DFT results

Q: What does r2SCAN linear response give for rhombohedral NiO (R3m) (transition: Curie)?
A: The mean-field Curie temperature by linear response is 567 K, the Curie-Weiss temperature by linear response is -455 K and the magnon bandwidth by linear response is 180 meV.
As measured, NiO (Fm-3m) has a Curie-Weiss temperature of -1310 K and a highest magnon energy of 117 meV (roughly, at 78 K, by inelastic neutron scattering, on a crystal with four domains).

Q: What does r2SCAN linear response, mean field give for monoclinic Ac2NiCoO6 (C2/m) (transition: Curie)?
A: The mean-field Curie temperature by linear response is 539 K.

Task: estimate the r2SCAN linear response, mean field result for orthorhombic TiMnCo2H (Immm) (transition: Curie).
Answer: mean-field Curie temperature by linear response 1635 K

Q: What does r2SCAN linear response, mean field give for hexagonal TcMnAs (P-62m) (transition: Curie)?
A: The mean-field Curie temperature by linear response is 799 K.

Q: What does PBE linear response, mean field give for rhombohedral Mn2Ni4GaGe (R-3m) (transition: Curie)?
A: The mean-field Curie temperature by linear response is 479 K.

Task: estimate the r2SCAN linear response result for cubic HfMnNi2 (Fm-3m) (transition: Curie).
Answer: mean-field Curie temperature by linear response 444 K, Curie-Weiss temperature by linear response 444 K and magnon bandwidth by linear response 72 meV

Task: estimate the PBE linear response, mean field result for tetragonal ThMnCuGe2 (P4_2/mmc) (transition: Curie).
Answer: mean-field Curie temperature by linear response 651 K

Q: What does PBE linear response, mean field give for cubic Fe3Co4Si (Im-3m) (transition: Curie)?
A: The mean-field Curie temperature by linear response is 1934 K.